Crystal & lab value & Theory & Volume [Å3/atom] \\
\hline
ferroelectric LiNbO$_{3}$ & volume 10.62 Å³/atom (293 K, diffraction) & DFT-r2SCAN & 10.6 \\